Calculated properties

According to r²SCAN, NO$_2$Zr$_5$ (space group #15) has a magnetic moment of 0.0 Bohr magnetons per atom.
At the HSE level, O$_6$Tm$_3$Y (space group #6) (remark: 4f levels left out) shows a calculated smallest direct gap of 5.66 eV and a calculated band gap including spin-orbit coupling of 5.64 eV.
At the r2SCAN+rVV10 level, BCuS$_2$ (space group #33) shows an E$_f$ of -0.5 eV per atom.
At the r2SCAN+rVV10, against HSE06's band edges level, Ca on Bi's site in Bi2SeS2 (space group R-3m) shows a depth of the donor charge transition level from the CBM of 1.10 eV, an acceptor ionization energy ΔE$_A$ from the valence band edge of 0.24 eV and a depth of the defect's deepest level from the nearer band edge of 0.24 eV.
According to HSE, W3BS8 (space group Pmc21) has a calculated smallest direct gap of 2.33 eV and a calculated band gap including spin-orbit coupling of 2.09 eV.
According to r²SCAN, Lu$_2$O$_7$Si$_2$ (space group #92) has a rigidity modulus of 82 GPa and an E of 212 GPa. As measured, Lu2O7Si2 (beta (type C), C2/m) has a Young's modulus of 198 GPa (ceramic, 300 K, nanoindentation).
At the GGA-PBEsol level, the (11-21) surface of MoZn2 (space group P63/mmc) shows a γ$_{surf}$ of 2.1 J m⁻².
At the r2SCAN's bands fitted to HSE06's (with spin-orbit coupling) level, Al$_3$Bi$_4$InK$_2$Na$_2$Sb$_{12}$ (space group #6) (temperature: 600, bands: hse06, carriers: electrons, doping: 19) shows an E$_g$ of the adopted band structure in HSE06 with spin-orbit interaction of 0.47 eV.